First-principles data

Crystal, Space group, System, Theory, Remark, Result, observed
AlCuAgIr, "F-43m, No. 216", on the lattice of IrPdCuAl, PET-OMat-S (machine-learned potential), without LO-TO splitting, highest-frequency Γ mode without LO–TO splitting 294 cm-1, -
AgCuAsO4, I-4, +1.5% shear strain between [100] and [001], rev-vdW-DF2, -, theoretical E_gap 0.00 eV, -
Cu2PtTi, "I4/mmm, No. 139", -, OFR2, -, volume 13.3 Å3/atom, -
Pt2Rb3KH4, "P-4m2, No. 115", -, r2SCAN, -, static εr 6.6, -
chalcopyrite AgAlS2, I-42d, +2% uniaxial strain along [001], PBEsol, -, volume 20.8 Å3/atom, unstrained AgAlS2 (I-42d): volume = 20.80 Å³/atom (diffraction)
CuAg2Pt3, "P-3m1, No. 164", -2% uniaxial strain along [11-20], HSE06, -, theoretical E_gap 0.00 eV, -
Ti2AuAg3, P4mm, -, AM05, -, theoretical E_gap 0.00 eV, -
Sr2CaSe3, P-3m1, -, LDA, -, volume 27.3 Å3/atom, -